Computed values

MS1 predicts that hexagonal Ti4InSiC2 (P-6m2) has a volume of 14.0 Å³ per atom.
HSE06+D3 predicts that C6H8B2O4 (P-1) (-1.2% biaxial strain in the (010) plane) has a volume of 8.9 Å³ per atom. In experiments on unstrained C6H8B2O4 (P-1), the volume is 9.30 Å³/atom (293 K, diffraction).
DFT-PBEsol predicts that monoclinic Na6Si2O7 (P2/c) ((001) biaxial strain, ε = +1%) has a volume of 13.3 Å³ per atom.
DFT-r2SCAN gives tetragonal HfGeN2O (I4mm) a volume of 15.2 Å³ per atom.
DFT-r2SCAN predicts that tetragonal LaVO4 (ε_[100] = -1%, uniaxial) has a volume of 15.1 Å³ per atom. Experimentally, unstrained LaVO4 (P21/c) has a volume of 13.91 Å³/atom (diffraction).
DFT-PBEsol gives hexagonal V4ZnAlC2 (P-6m2) a volume of 11.7 Å³ per atom.
MACE-MPA-0 (machine-learned potential) gives EuCd2 (Imma) a volume of 28.4 Å³ per atom.
PET-OMat-S (machine-learned potential) gives rhombohedral Hf3NbC2N2 (R-3m) a volume of 11.8 Å³ per atom.
rev-vdW-DF2 predicts that trigonal Nb2MoS2Se4 (P3m1) (ε_[11-20] = +1.2%, uniaxial) has a volume of 21.3 Å³ per atom.
DFT-PBEsol predicts that CdTl4P4Se (R3m) (+1.2% uniaxial strain along [1-100]) has a volume of 27.5 Å³ per atom.
GFN1-xTB (tight binding) predicts that anatase (TiO2) ((001) biaxial strain, ε = -3%) has a volume of 10.1 Å³ per atom. In experiments on unstrained TiO2 (I41/amd), the volume is 11.17 Å³/atom (diffraction).
DFT-r2SCAN predicts that tetragonal Na2InBO4 (I-4) has a volume of 11.8 Å³ per atom.
HSE06+D3 gives monoclinic C2H9N4O4P (Cc) a volume of 9.0 Å³ per atom. When it is measured, the volume is 9.31 Å³/atom (293 K, diffraction).
DFT-PBEsol predicts that tetragonal Pd8Al (I4/mmm) has a volume of 14.4 Å³ per atom.
PET-OMat-S (machine-learned potential) predicts that Zn2Ge2PAs3 (P1) (C2 order) has a volume of 22.7 Å³ per atom.
CHGNet 0.3.0 (machine-learned potential) gives Cd2Ge3O8 (C2/m) a volume of 11.9 Å³ per atom.